Calculated properties

Compound, Space group, Case, Theory, Volume [Å³ per atom], measured
Mo₃TaN₄, P3̄m1, -, MACE-MPA-0 (machine-learned potential), 10.2, -
Ga₂Al₂As₃Bi, Pm, uniaxial strain ε = -1% along [100], PBE+D3(BJ), 24.9, -
TaNbC2, P-6m2, +3% uniaxial strain along [11-20], PBE, 13.2, -
BaSrH4, P4/mmm, -, LDA, 17.8, -
ordered InCl₀.₅Br₀.₅, P4/mmm, -, PBE, 30.3, -
InCuI₄, P2/m, -, r2SCAN+D4, 33.7, -
SrBaPb2S6, I-42m, at 1 GPa, PBEsol, 27.2, -
TiWO₄, Cmmm, -2% isotropic strain within the (010) plane, PBE, 10.7, -
V₃Al₃N₈, P6̄, uniaxial strain ε = -1.6% along [11̄00], MACE-MPA-0 (machine-learned potential), 12.8, -
Sn₃CuAu₂, Cm, -1% isotropic strain within the (010) plane, r²SCAN, 21.4, -
Mn₂Mg₃O₇, Cmc2₁, -, PBE+U, 9.8, -
FePt₃, Cmmm, +1.5% isotropic strain within the (001) plane, PET-OMat-S (machine-learned potential), 15.2, unstrained FePt3 (Pm-3m): volume 14.42 Å³/atom (diffraction)